Simulation summary

ordered In$_{0.8}$Al$_{0.2}$P$_{0.4}$Sb$_{0.6}$ (Cm), (010) surface plane, film thickness 4.4 Å
functional: DFT-PBEsol
theoretical band gap: 1.38 eV

Co$_{6}$TaGe$_{6}$ (P6/mmm)
functional: DFT-r2SCAN
theoretical band gap: 0.00 eV

HgGeSb$_{2}$ (I$\bar{4}$2d), (110) surface plane, film thickness 9.0 Å
functional: DFT (LDA)
theoretical band gap: 0.00 eV

Cs2MgCdAs2 (P-4m2)
functional: DFT (LDA)
theoretical band gap: 0.63 eV

Sr2SbBr (I41/amd), (101) surface, 5.8 Å film
functional: DFT (LDA)
theoretical band gap: 1.58 eV

CuPd$_{2}$Mg, (110)-oriented film, ≈11-Å-thick layer
functional: WC
theoretical band gap: 0.00 eV

In$_{2}$TeS$_{4}$ (C2/m)
functional: r2SCAN0
theoretical band gap: 2.55 eV

InPd$_{4}$Pt$_{2}$ (C2/m), (001) surface plane, film thickness 12.5 Å
functional: r2SCAN+SOC
theoretical band gap: 0.00 eV

Lu$_{2}$Te$_{3}$ (Fddd), (010) surface plane, film thickness 11.9 Å
functional: DFT-HSE06
theoretical band gap: 1.57 eV

AgAuHf, (110)-oriented film, ≈8-Å-thick layer
functional: HISS
theoretical band gap: 0.00 eV

Co$_{3}$ZrSc$_{2}$ (P4/mmm), (101) surface plane, film thickness 11.8 Å
functional: HSEsol
theoretical band gap: 0.00 eV

Cs2Pb2I3Br3 (Pmc21)
functional: revTPSS
theoretical band gap: 2.79 eV
expt.: Cs2Pb2I3Br3 (alloy, Pnma): band gap = 2.17 eV (film, 295 K, optical absorption)

NiCoLaAs$_{2}$, (100)-oriented film, ≈8-Å-thick layer
functional: DFT-HSE06
theoretical band gap: 0.00 eV

Ga$_{2}$Ir (P$\bar{6}$2m), (10$\bar{1}$0) surface plane, film thickness 6.1 Å
functional: DFT-HSE06
theoretical band gap: 0.00 eV

ordered Mg$_{0.2}$Hg$_{0.8}$Se$_{0.2}$Te$_{0.8}$ (Imm2), (100) surface plane, film thickness 9.1 Å
functional: rSCAN
theoretical band gap: 1.06 eV

Al$_{2}$AuTi$_{3}$ (Cmmm)
functional: r2SCAN+SOC
theoretical band gap: 0.00 eV

Cu$_{2}$O (Cmcm), (100) surface plane, film thickness 3.7 Å
functional: DFT-HSE06
theoretical band gap: 2.16 eV
expt.: bulk Cu2O (Pn-3m): band gap = 2.2 eV (direct)

Cs$_{2}$GeF$_{2}$Cl$_{4}$ (I4/mmm)
functional: DFT-HSE06
theoretical band gap: 4.76 eV

InNiPdY, (110)-oriented film, ≈9 Å thick, In → Sn substitution at the outermost In sites
functional: DFT-HSE06
theoretical band gap: 0.00 eV

Sn$_{2}$AgLa$_{8}$ (C2/m), (010) surface plane, film thickness 8.0 Å
functional: r2SCAN+rVV10
theoretical band gap: 0.00 eV

In$_{2}$SiS$_{3}$ (P$\bar{1}$), atomically thin sheet, 3L
functional: HISS
remark: doubtful: the k-points may have missed a band edge, or a crossing of bands
theoretical band gap: 2.55 eV

BiTeCl (P63mc), sheet, 3 layers
functional: rev-vdW-DF2
theoretical band gap: 0.23 eV
expt.: BiTeCl (P63mc): band gap = 0.77 eV (an absorption edge that doping may raise slightly, at 5 K, by infrared transmission, on thin flakes)

NiIrMo$_{2}$Ge$_{2}$ (P$\bar{4}$m2)
functional: PBEsol+DMFT
theoretical band gap: 0.00 eV

CuPdHf$_{4}$ (P4/mmm), (110) surface plane, film thickness 6.7 Å
functional: DFT-HSE06
theoretical band gap: 0.00 eV